Calculations on tetragonal ScTiMn2Cu8Ga4 [I4/mmm, no. 139] with PET-OMat-S (machine-learned potential) (remark: without LO-TO splitting) yield an ω_max(Γ) of 271 1/cm.
With GAM, we obtain for Ga2BN3 [Imm2] a V/N of 10 Å3/atom.
Calculations on tetragonal ordered AuAl0.5Ga0.5Se2 [I-4, no. 82] with PBEsol+SOC yield a calculated energy gap of 0.0 eV.
With PBEsol+DMFT, we obtain for cubic TiFe4Ir [F-43m, no. 216] a maximum long-time d-shell magnetic moment in the paramagnetic phase of 1.130 μ_B, a largest instantaneous d-shell magnetic moment of 2.054 μ_B and a QP mass enhancement of 2.568.
With DFT (PBEsol), we obtain for orthorhombic FeCoPt [Pnma, no. 62] a N(E) within ~0.4 eV of EF of 1.171 states/eV per atom, a degree of spin polarisation around EF of -34.15 %, a Voigt–Reuss–Hill shear modulus of 70.67 GPa, a VRH-averaged elastic modulus E of 192.2 GPa, a maximum site-projected spin moment of 2.707 μ_B and an isotropic Poisson ratio (VRH) of 0.360.
Calculations on Cs2GeBr4 [I4/mmm] with DFT (PBEsol) yield a Voigt–Reuss–Hill shear modulus of 7.68 GPa, a VRH-averaged elastic modulus E of 20.16 GPa, a C11 of 42.35 GPa, a C12 of 5.76 GPa and a C13 of 8.04 GPa.
With OFR2, we obtain for tetragonal FeCo3Cd4 [P4/mmm, no. 123] (remark: doubtful: it includes the strain energy of another functional's geometry) a formation energy of 0.4 eV atom⁻¹.
With PET-OMAD-S (machine-learned potential), we obtain for cubic IrSn [Pm-3m, no. 221] a structural energy difference relative to the Cmcm form of 285.9 meV per atom.
Calculations on hexagonal ErPt2Zn3 [P6/mmm, no. 191] with PBEsol+SOC (remark: doubtful) yield a N(E) within ~0.2 eV of EF of 1.343 states/eV per atom.
Calculations on monoclinic Rb2Se5 [C2/m, no. 12] with DFT (PBEsol) yield a V/N of 30 Å3/atom. Measurements on Rb2Se5 (P212121) find a volume of 32.22 Å³/atom (diffraction).
With TASK, we obtain for C6H3I2NO3 [P-1] a hole effective mass (harmonic mean over directions) of 1.616 m₀.
With PBEsol+DMFT, we obtain for tetragonal V5Se2 [I4/mmm, no. 139] (in the Nb5Se2 lattice) a calculated energy gap of 0.0 eV.